First-principles data

At the rVV10 level, AlB2-type lutetium diboride (space group P6/mmm, No. 191) shows a mean atomic volume of 11.3 Å³/atom. Experiment gives it a volume of 11.26 Å³/atom (diffraction). According to B3LYP, thallium arsenic selenide (space group R3m, No. 160) (remark: it relaxed far from the starting structure) has a cell parameter a of 10.659 Å and a c-axis lattice parameter of 7.828 Å. Measurements on it find a = 9.8, c = 7.08 Å. According to vdW-DF3-opt2, nickel orthosilicate (space group Fd-3m, No. 227) has a cell parameter a of 8.066 Å. Measurements on it find a = 8.042 Å (spinel, X-ray powder diffraction). According to PBEsol, NaGe3P3 (space group Pmc21) has a cell parameter a of 3.613 Å, a lattice parameter b of 8.363 Å and a c-axis lattice parameter of 10.314 Å. In experiments on NaGe3P3 (Pmc21), a = 3.628, b = 8.407, c = 10.332 Å (93 K, diffraction, on the paper's own axes). According to PBE+D3, bertrandite (Be₄Si₂O₉H₂) has a second-order elastic constant C33 of 225 GPa, a second-order elastic constant C44 of 90.8 GPa and a second-order elastic constant C66 of 61.7 GPa. According to vdW-DF-cx, AlB2-type ScB2 (space group P6/mmm) has a cell parameter a of 3.138 Å and a c-axis lattice parameter of 3.497 Å. Measurements on ScB2 (P6/mmm) find a = 3.146, c = 3.517 Å (AlB2 type). According to r2SCAN0, CsCl-type RhGd has a ΔHf of -0.97 eV/atom. As measured, it has a formation enthalpy of -140 kJ/mol (give or take 0.022, by direct synthesis calorimetry). According to PBEsol, TlCl (space group Pm-3m) has a low-frequency dielectric constant of 57.7. In the lab, TlCl (Pm-3m) shows a static permittivity of 31.9 (table mostly at 300 K). At the r2SCAN+D3 level, omeiite (OsAs₂) shows a mean atomic volume of 16.8 Å³/atom. Experimentally, it has a volume of 16.66 Å³/atom (298 K, diffraction). According to PBE+D3, Ag₂Lu (space group I4/mmm, No. 139) has a ΔHf of -0.32 eV/atom. At the BEEF-vdW level, nickel orthotellurate (space group R3, No. 146) shows a sound velocity, longitudinal of 6.29 km s⁻¹, a transverse speed of sound of 3.34 km s⁻¹ and a ΘD of 501 K. According to r2SCANh, BaLa2ZnO5 (space group I4/mcm) has a cell parameter a of 6.895 Å and a c-axis lattice parameter of 11.568 Å. When it is measured, a = 6.91, c = 11.598 Å (tetragonal, x-ray powder Rietveld refinement). At the r²SCAN level, full-Heusler SnTiNi₂ shows a mean atomic volume of 14.0 Å³/atom. Experimentally, it has a volume of 14.11 Å³/atom (diffraction). According to r2SCAN+D3, 2H-SnS2 (space group P-3m1) (remark: the highest polar mode's) has a TO(Γ) frequency of 345 1/cm. At the rVV10 level, A15 Cr3Ga (space group Pm-3n) shows a spin moment of chromium of 0.00 μ_B. According to vdW-DF3-opt2, orthorhombic holmium cobaltite has a cell parameter a of 5.463 Å, a lattice parameter b of 7.316 Å and a c-axis lattice parameter of 5.072 Å. Measurements on HoCoO3 (Pnma) find a = 5.416, b = 7.375, c = 5.144 Å (diffraction, on the paper's own axes). At the PBE+D3 level, paramelaconite (Cu₄O₃) shows a spin moment of copper of 0.42 μ_B. Measurements on it find an ordered moment of 0.46 μB (single crystal, for Cu, single-crystal neutron diffraction). At the OFR2 level, theta-CuAl2 (space group I4/mcm) shows an isotropic modulus of rigidity of 40.9 GPa, an aggregate Young's modulus of 109 GPa, an aggregate Poisson's ratio of 0.335, a second-order elastic constant C11 of 191 GPa, a second-order elastic constant C12 of 72.0 GPa and a second-order elastic constant C13 of 63.5 GPa. In experiments on CuAl2 (I4/mcm), the shear modulus is 41.4 GPa (4.2 K, ultrasonic pulse-echo), the Young's modulus is 105 GPa (body-centred tetragonal) and the Poisson's ratio is 0.34 (4.2 K, ultrasonic pulse-echo). According to PBE+U, 1T-chromium ditelluride (space group P-3m1, No. 164) has a spin moment of chromium of 3.52 μ_B. At the HSE06 level, PrLuSe3 (space group Cmcm) (on the r2SCAN+rVV10 structure) (remark: 4f levels left out) shows a calculated VBM–CBM gap of 1.03 eV. Experiment gives PrLuSe3 (Cmcm) an optical gap of 1.56 eV (at an unstated temperature, by diffuse reflectance). According to HSE06, C15 Bi₂Cs has a cell parameter a of 9.758 Å. Experiment gives it a = 9.746 Å (C15). According to PBE, BiSbTeSe₂ (space group R3m, No. 160) has a low-frequency dielectric constant of 65.3. As measured, BiSbTeSe2 (alloy, R-3m) has a static permittivity of 200 (in the basal plane, Drude-Lorentz fit of far-infrared reflectivity). According to HSEsol, Hg₃Cs₂S₄ (space group Ibam, No. 72) has a mean atomic volume of 28.8 Å³/atom. In experiments on it, the volume is 29.19 Å³/atom (293 K, diffraction). According to rVV10, tetratitanium heptoxide (space group P-1, No. 2) has a cell parameter a of 5.638 Å, a lattice parameter b of 6.963 Å, a c-axis lattice parameter of 7.176 Å, an α of 64.33 degrees, a β angle of 71.40 degrees and a lattice angle γ of 75.34 degrees. As measured, it has a = 5.593 Å (X-ray diffraction, on the paper's own axes). According to rVV10, sanmartinite (zinc tungstate) has an isotropic modulus of rigidity of 50.0 GPa, an aggregate Young's modulus of 135 GPa, an aggregate Poisson's ratio of 0.347, a second-order elastic constant C11 of 217 GPa, a second-order elastic constant C12 of 104 GPa and a second-order elastic constant C13 of 113 GPa. According to BLYP, Mo2C (space group Pbcn) has a mean atomic volume of 13.0 Å³/atom. According to SCAN, sodium hexatitanate (space group C2/m, No. 12) has a calculated VBM–CBM gap of 3.48 eV. In experiments on Na2Ti6O13 (C2/m), the band gap is 3.5 eV (powder). At the MS2 level, B2 cesium iodide shows a second-order elastic constant C33 of 23.7 GPa, a second-order elastic constant C44 of 6.1 GPa and a second-order elastic constant C66 of 6.1 GPa. Experimentally, it has a C44 of 6.29 GPa (CsCl type, single crystal, 298 K). According to revTPSS, palladium ditelluride (space group P-3m1, No. 164) has a calculated VBM–CBM gap of 0.00 eV. As measured, it has a band gap of 0 eV (a metal, no gap). At the PBE level, BaNd2CuO5 (space group P4/mbm) shows a high-frequency dielectric constant of 5.60. According to SCAN, yttrium tritelluride (space group Cmcm, No. 63) has a ΔHf of -1.04 eV/atom. According to PBEsol, rocksalt titanium nitride (remark: without LO-TO splitting) has a highest Γ-point phonon frequency of 536 1/cm.